First-principles data

Crystal  Symmetry  Method  Cell volume per atom [Å³/atom]  experimental value
SnCoTh  P-62m  r²SCAN+rVV10  20.8  -
KCa(CO3)F (potassium calcium carbonate fluoride)  P-6m2  r²SCAN  14.2  volume = 14.34 Å³/atom (295 K, diffraction)